DFT results

| Compound | Symmetry | System | experiment | Functional | Remark | Result |
|---|---|---|---|---|---|---|
| VSnS2Se2 | Pm | sheet, 2 layers | - | PBE+D3(BJ) | - | density of states within about 0.2 eV of the Fermi energy 0.455 states/eV per atom; spin polarisation near the Fermi level 51.95 % |
| 3R-tantalum disulphide | No. 160 | atomically thin sheet, 1 layer | - | LDA | - | density of states within about 0.2 eV of the Fermi energy 0.754 states/eV per atom |
| (100)-oriented matlockite PbFCl surface | - | 10.2 Å film | - | RPBE | - | E_vac − E_VBM 6.23 eV |
| Mg2Cd2Se3S | No. 8 | - | - | PET-OMAD-S (machine-learned potential) | - | formation energy from the elements -0.91 eV atom⁻¹ |
| potassium yttrium tetrafluoride | No. 166 | - | KYF4 (P32): volume = 16.39 Å³/atom (293 K, diffraction) | LDA | - | atomic volume 14.7 Å3/atom |
| Sc3InGa2N6 | No. 156 | neutral gallium vacancy defect (VGa) (site 1 of 2), 48-atom cell, from the pure elements | - | PET-OMat-S+D3(BJ) (machine-learned potential) | - | ΔE_f 5.16 eV |
| Ta2W2S5Se3 | No. 8 | neutral sulfur-on-selenium antisite (SSe) (site 1 of 3), 24-atom cell | - | PBE+D3(BJ) | - | average outward movement of the atoms coordinating the defect site -0.061 Å; maximum change in position of a host atom 0.067 Å |
| ZrTiS4 | No. 164 | under +1% of biaxial strain in the (0001) plane | - | PBE+D3(BJ) | - | a-axis length 3.543 Å; c lattice constant 11.18 Å |
| trinickel tetrasulfide | No. 141 | neutral nickel-on-sulfur antisite (NiS), 28-atom cell, S-rich | - | PBEsol | - | ΔE_f 3.37 eV |
| (11-20)-oriented Si5C surface | No. 156 | 7.2 Å film | - | PET-OMAD-S (machine-learned potential) | - | surface energy σ 1.04 J/m^2 |
| gamma′-Cu3Al | - | - | - | PBE+D4 | - | density of states within about 0.2 eV of the Fermi energy 0.321 states/eV per atom |
| VRuO4 | No. 14 | - | - | LDA | - | closest atom–atom distance 1.900 Å |
| (100)-oriented ZrMoTe8 surface | No. 89 | 6.5 Å film | - | PBEsol | - | surface energy σ 0.24 J/m^2 |
| Ge2SiN4 | P21/m | neutral N vacancy (site 2 of 4), 28-atom cell | - | PBEsol | - | theoretical largest eigenvalue gap in the neighborhood of the Fermi level 1.076 eV; theoretical occupied-unoccupied gap 0.000 eV |
| (110)-oriented tetragonal tungsten silicide surface | No. 139 | 4.5 Å film | - | PBEsol | - | density of states within about 0.2 eV of the Fermi energy 0.683 states/eV per atom |
| W4Se7Te | Pm | neutral Se vacancy (site 4 of 7), 24-atom cell, from the pure elements | - | rSCAN | doubtful: it includes the strain energy of another functional's geometry | ΔE_f 3.14 eV |
| bcc elemental tantalum | - | substitutional gold (AuTa), 1 in 32 | - | PBE | doubtful: it includes the strain energy of another functional's geometry | ΔE_sub -0.41 eV |
| In5GaSe4S2 | Cm | sheet, 1 layer | - | r²SCAN+D3(BJ) | - | cleaving energy 0.25 J/m^2 |
| cubic CsPbBr3 | Pm-3m | - | CsPbBr3 (Pnma): hole mass = 0.24 m_e (single crystal, angle-resolved photoelectron spectroscopy) | r2SCAN | - | hole effective mass m_h* harmonically averaged over directions 0.176 m₀ |
| SbInSe2Te | No. 160 | - | - | PBE+D3(BJ) | - | a-axis length 4.126 Å; c lattice constant 27.91 Å |
| (001)-oriented lithium metaniobate surface | No. 15 | 9.8 Å film | - | r2SCAN | - | E_vac − E_VBM 6.51 eV |
| 3R-MoSSe | No. 160 | atomically thin sheet, 2 layers | - | HSE06 | - | theoretical smallest direct gap 1.527 eV |
| GaAl2As3 | Imm2 | (010) surface, 12.1 Å film | - | PBE | doubtful: it includes the strain energy of another functional's geometry | surface energy σ 0.73 J/m^2 |
| CdSnS2 | No. 160 | atomically thin sheet, 2 layers | - | HSE06@PBE | - | theoretical smallest direct gap 1.167 eV |
| Cd2HgZn2Se5 | No. 8 | - | - | Stillinger-Weber (force field) | - | atomic volume 25.7 Å3/atom |
| (11-20)-oriented WC-type niobium(III) nitride surface | No. 187 | 5.9 Å film | - | PBE | doubtful: it includes the strain energy of another functional's geometry | surface energy σ 2.99 J/m^2 |
| (100)-oriented InGaN2 surface | No. 31 | 6.8 Å film | - | HSE06@PBE | - | conduction band minimum below the vacuum level 4.49 eV |
| (11-20)-oriented InAl2Sb3 surface | No. 156 | 4.5 Å film | - | PBE | - | average nearest-neighbor distance 2.682 Å; height difference between the highest and lowest nuclei in the film 3.130 Å; closest atom–atom distance 2.646 Å |
| LiCuBr2 | No. 115 | atomically thin sheet, 1 layer | - | rSCAN | - | conduction band minimum below the vacuum level 2.87 eV |
| Hf3SSe5 | P3m1 | neutral S-on-Se antisite (site 3 of 5), 36-atom cell, from the pure elements | - | PBE | doubtful: it includes the strain energy of another functional's geometry | ΔE_f -0.46 eV |
| Cd2Zn2SnGeO8 | No. 25 | - | - | PBEsol | - | calculated density 6.497 g/cm3; average nearest-neighbor distance 1.992 Å; a-axis length 3.192 Å; lattice constant b 6.115 Å; c lattice constant 8.838 Å; average distance between Sn and its 6 nearest neighbours 2.103 Å |
| α-stannous selenide | - | atomically thin sheet, 3 layers | SnSe (orthorhombic (GeS-type, Pnma)): ionisation energy = 4.92 eV ((100) face, XPS secondary cut-off) | HSE06@PBE | - | E_vac − E_VBM 4.69 eV |